First-principles data

Ba2MnPtN in P4/mmm, at 4 GPa by DFT (r2SCAN) (remark: doubtful: differences from other cells or methods may come from unequal k-meshes, smearings or other settings) → largest local spin magnetic moment μ<sub>spin</sub> 3.291 Bohr magnetons
monoclinic Hg<sub>2</sub>Sn<sub>2</sub>AsSb<sub>3</sub> in C2 by vdW-DF2 → density of electronic states g(E) within roughly 0.2 eV on either side of the Fermi level 0.165 states/eV per atom
tetragonal Pt<sub>4</sub>Ag<sub>2</sub>InGa in P4/mmm, -2% biaxial strain in the (001) plane by DFT (r2SCAN) → lattice parameter a 2.886 Å, c 30.63 Å, mass per unit volume 15.38 g cm⁻³, ⟨d<sub>NN</sub>⟩ 2.750 Å, d<sub>min</sub>(Ag–first shell) 2.882 Å, longest Ag bond length in the first coordination shell 2.910 Å
Fe2P2O7 in C2/m, +1% uniaxial strain along [010], other dimensions held by TASK → largest local spin magnetic moment μ<sub>spin</sub> 3.762 Bohr magnetons
MgZnSSe in Pm by DFT (LDA) → cell volume per atom 21.7 Å3/atom
cubic hafnium metal in Im-3m by DFT-PBEsol → cell volume per atom 21.2 Å3/atom; vs lab value: Hf (P63/mmc): volume 22.35 Å³/atom (diffraction)
tetragonal Co<sub>4</sub>Ni<sub>3</sub>Ga in I4/mmm, -1% biaxial strain in the (001) plane by DFT-PBEsol → computed band-gap energy 0.00 eV
hexagonal GaTe in P63/mmc, at 8 GPa by rSCAN → density of electronic states g(E) within roughly 0.2 eV on either side of the Fermi level 0.018 states/eV per atom
monoclinic cobalt disilicide in C2/m by DFT-PBEsol → cell volume per atom 12.3 Å3/atom; vs lab value: CoSi2 (Fm-3m): volume 12.87 Å³/atom (diffraction)
cubic NaGdRuH<sub>6</sub> in F-43m by DFT (r2SCAN) (remark: doubtful) → hole conductivity effective mass (directional harmonic mean) 6.209 m_e
Sr2BiNbO6 in C2/m by hybrid DFT (HSE06) → cell volume per atom 14.7 Å3/atom
tetragonal Rb<sub>2</sub>CaMgSb<sub>2</sub> in I4mm by hybrid DFT (HSE06) → formation enthalpy -0.78 eV per atom